## KNaCa2F2Br4 in Amm2
r2SCAN results
average volume per atom: 27.4 A^3/atom

## trigonal ZrLi2F6
PET-MAD-S 1.6+D3(BJ) (machine-learned potential) results
average volume per atom: 10.8 A^3/atom
measured: volume 11.12 Å³/atom (diffraction)